{"compound": "PtCu", "system": "(11-20) slab, thickness ≈ 10 Å, indexed as {110} in the underlying cubic cell", "method": "GGA-PBE", "unit-cell edge length a [angstrom]": 4.603, "b lattice parameter [angstrom]": 4.737, "⟨dNN⟩ [angstrom]": 2.616, "out-of-plane distance between the outermost atoms [angstrom]": 8.023}
{"compound": "orthorhombic platinum digermanide", "space_group": "Pnnm, no. 58", "measured": "a = 5.779, b = 6.197, c = 2.914 Å (diffraction, on the paper's own axes)", "method": "GGA-PBEsol", "unit-cell edge length a [angstrom]": 5.772, "b lattice parameter [angstrom]": 6.209, "c [angstrom]": 2.919, "crystal density [g/cm^3]": 10.80, "⟨dNN⟩ [angstrom]": 2.501, "min. internuclear distance [angstrom]": 2.501}
{"compound": "monoclinic H4CdZnO4", "space_group": "P2/m, no. 10", "method": "r2SCAN+D3(BJ)", "unit-cell edge length a [angstrom]": 4.537, "b lattice parameter [angstrom]": 3.325, "c [angstrom]": 5.839, "crystal density [g/cm^3]": 4.634, "⟨dNN⟩ [angstrom]": 1.212, "β angle of the conventional unit cell [degrees]": 90.04}
{"compound": "BeHgZn2Te4", "space_group": "Pm", "method": "GGA-PBEsol", "unit-cell edge length a [angstrom]": 7.047, "b lattice parameter [angstrom]": 4.267, "c [angstrom]": 7.423}
{"compound": "rhombohedral La2TeI2", "space_group": "R-3m, no. 166", "measured": "a = 4.51, c = 32.526 Å (X-ray powder diffraction)", "method": "PBE+D3(BJ)", "unit-cell edge length a [angstrom]": 4.456, "c [angstrom]": 32.58, "crystal density [g/cm^3]": 5.862, "⟨dNN⟩ [angstrom]": 3.192, "average interlayer spacing [angstrom]": 10.86}
{"compound": "monoclinic GeSi7", "space_group": "Pm, no. 6", "method": "GGA-PBE", "unit-cell edge length a [angstrom]": 6.401, "b lattice parameter [angstrom]": 3.873, "c [angstrom]": 6.708}
{"compound": "trigonal Sn2Si5Ge", "space_group": "P3m1, no. 156", "method": "GGA-PBE", "unit-cell edge length a [angstrom]": 4.094, "c [angstrom]": 13.48}
{"compound": "trigonal titanium orthosilicate", "space_group": "P321, no. 150", "method": "GGA-PBEsol", "unit-cell edge length a [angstrom]": 5.273, "c [angstrom]": 9.305}